Simulation summary

ordered Nb0.5Ta0.5W in P2/m, -2.4% (001) biaxial strain by MS2 → density of states within about 0.2 eV of the Fermi energy 0.651 states/eV per atom, average band velocity magnitude at EF 6.117 10⁵ m/s
Ni3IrSi2 in P-3m1 by GGA-PBE → density of states within about 0.2 eV of the Fermi energy 0.409 states/eV per atom
MoGeSi in P4/mmm, +0.75% (001) biaxial strain by WC → density of states within about 0.2 eV of the Fermi energy 0.141 states/eV per atom
MnPTe3 in C2/m, -3% biaxial strain in the (001) plane, other dimensions held by vdW-DF → density of states within about 0.2 eV of the Fermi energy 0.414 states/eV per atom, largest local spin magnetic moment μ_spin 2.575 μ_B
MoTaTi in Imma by GGA-PBE → density of states within about 0.2 eV of the Fermi energy 0.854 states/eV per atom
GaCuO2 in P4mm by LDA → density of states within about 0.2 eV of the Fermi energy 0.345 states/eV per atom, average band velocity magnitude at EF 5.309 10⁵ m/s, C11 136.0 GPa, C12 129.5 GPa, C13 10.63 GPa, C33 52.07 GPa
Ge, sheet by GGA-PBEsol → density of states within about 0.2 eV of the Fermi energy 0.116 states/eV per atom, in-plane ⟨Y2D⟩ 54.62 N/m
B1 HgTe by r2SCAN+D3(BJ) → density of states within about 0.2 eV of the Fermi energy 0.540 states/eV per atom, average band velocity magnitude at EF 8.069 10⁵ m/s, arithmetic mean of the Voigt and Reuss shear moduli 20.37 GPa, Young's modulus (Voigt–Reuss–Hill average) 54.60 GPa, C11 92.49 GPa, C12 39.16 GPa; vs expt.: HgTe (F-43m): shear modulus = 14.7 GPa, Young's modulus = 39.4 GPa (290 K, Hill average from single-crystal stiffnesses)
TaSi in Cmmm by GGA-PBE → density of states within about 0.2 eV of the Fermi energy 0.409 states/eV per atom, average band velocity magnitude at EF 8.373 10⁵ m/s
Pt2Th in Fd-3m by r²SCAN → density of states within about 0.2 eV of the Fermi energy 0.767 states/eV per atom, arithmetic mean of the Voigt and Reuss shear moduli 71.97 GPa, Young's modulus (Voigt–Reuss–Hill average) 191.2 GPa, C11 262.6 GPa, C12 146.7 GPa, C44 83.14 GPa
PtTi3Si4 in Pm by GGA-PBE → density of states within about 0.2 eV of the Fermi energy 0.639 states/eV per atom
TaBiTe4 in P-6m2 by PBE+D3(BJ) → density of states within about 0.2 eV of the Fermi energy 0.859 states/eV per atom